Task: estimate the PBEsol result for B7N3Sb2As2 (P1).
Answer: computed smallest direct gap 1.378 eV

Task: estimate the r2SCAN result for GaAl3AsSb3 (P3m1) (biaxial ε∥ = +1%, (10-10) plane).
Answer: volume 28.3 Å³ per atom

Q: What does PBEsol give for MnCoC2 (Amm2) (pressure: 6 GPa)?
A: The density of states within about 0.4 eV of the Fermi level is 0.480 states/eV per atom.

Task: estimate the r2SCAN result for HgZn5S5Se (P3m1).
Answer: bulk modulus 72 GPa

Measurements on CsNpCuS3 (Cmcm) find a = 3.964, b = 15.162, c = 10.203 Å (100 K, diffraction, on the paper's own axes).
Q: What does PBEsol give for CsNpCuS3 (Cmcm)?
A: The lattice constant a is 3.924 Å, the lattice constant b is 15.11 Å, the lattice constant c is 10.07 Å, the density is 5.892 g/cm³, the mean distance to the nearest neighbour is 2.545 Å and the shortest distance from S to its first shell of neighbours is 2.276 Å.

Task: estimate the MEAM (force field) result for Ti2Pt3 (Cmcm) (ε_[001] = +2.4%, uniaxial).
Answer: energy relative to the unstrained cell 6.692 meV/atom and uniaxial stress, positive in tension 5.680 GPa

Task: estimate the PBEsol result for NbWAl10 (P312).
Answer: density of states within about 0.4 eV of the Fermi level 0.403 states/eV per atom, shear modulus (Hill average) 89.98 GPa, Young's modulus (Hill average) 216.8 GPa, elastic constant C11 228.9 GPa, elastic constant C12 64.49 GPa and elastic constant C13 63.28 GPa

Task: estimate the r2SCAN result for MgTi2TaO6 (R3) (+1.6% biaxial strain in the (0001) plane).
Answer: energy relative to the unstrained cell 4.640 meV/atom and mean in-plane stress, positive in tension 4.705 GPa

When SrNb2O6 (monoclinic, P21/c) is measured, the density is 5.11 g/cm³ (298 K).
Q: What does HSE06 give for SrNb2O6 (P-31m)?
A: The lattice constant a is 5.292 Å, the lattice constant c is 5.337 Å, the density is 4.740 g/cm³ and the mean distance to the nearest neighbour is 2.042 Å.

Q: What does PBEsol give for LiTa3O8 (P2_1/c)?
A: The bulk modulus is 115 GPa.

Task: estimate the vdW-DF3-opt2 result for GaCl3 (P-1).
Answer: computed band gap 3.75 eV

Task: estimate the RPA@PBEsol result for Co3Ni (R-3m) (remark: doubtful: it includes the strain energy of another functional's geometry).
Answer: energy of formation 0.00 eV per atom

Q: What does MS0 give for Nb5CrMn4 (P4/mmm)?
A: The density of states within about 0.2 eV of the Fermi level is 0.451 states/eV per atom and the largest spin moment on one atom is 0.080 μB.

Q: What does WC give for HfMnPt2 (P4/mmm)?
A: The orbital moment of the most magnetic element is 0.014 μB.

Q: What does r2SCAN give for In5Sn2 (C2/m) (under uniaxial strain of +1.5% in the [100] direction, other dimensions fixed) (remark: doubtful)?
A: The density of states within about 0.2 eV of the Fermi level is 0.442 states/eV per atom.

Q: What does EAM (force field) give for MoPt4Ni3 (I4/mmm)?
A: The shear modulus (Hill average) is 52.22 GPa, the Young's modulus (Hill average) is 144.5 GPa, the elastic constant C11 is 253.3 GPa, the elastic constant C12 is 184.5 GPa, the elastic constant C13 is 193.5 GPa and the elastic constant C33 is 223.9 GPa.

Task: estimate the EAM (force field) result for PtCu (Pm-3m).
Answer: volume 12.5 Å³ per atom

Task: estimate the r2SCAN+SOC result for Ba5ZnCd5 (Amm2).
Answer: density of states within about 0.4 eV of the Fermi level 0.866 states/eV per atom

Q: What does PBEsol give for RbSnTe2 (I4/mcm) (constrained to the KSnTe2 lattice)?
A: The density of states within about 0.2 eV of the Fermi level is 0.295 states/eV per atom.

Q: What does MGGAC give for Li3AcAs2 (P-3m1)?
A: The computed band gap is 1.29 eV.

Task: estimate the r2SCAN result for InGaAl3P5 (R3m) (biaxial ε∥ = +2.4%, (0001) plane).
Answer: strain normal to the (0001) plane -1.139 %

Q: What does PBEsol+SOC give for Lu2Pd3ZnSi4 (P-4m2) (remark: doubtful)?
A: The density of states within about 0.2 eV of the Fermi level is 0.312 states/eV per atom.

Q: What does r2SCAN+D3(BJ) give for C4Br4S3 (P-1) (+1.5% (010) biaxial strain, out-of-plane dimension fixed) (remark: doubtful)?
A: The hole mass (harmonic mean over directions) is 2.977 m_e.

Q: What does PET-OMat-S (machine-learned potential) give for NpSi3 (P4/mmm) (biaxial ε∥ = +1.6%, (001) plane)?
A: The energy relative to the unstrained cell is 4.546 meV/atom and the mean in-plane stress, positive in tension is 2.788 GPa.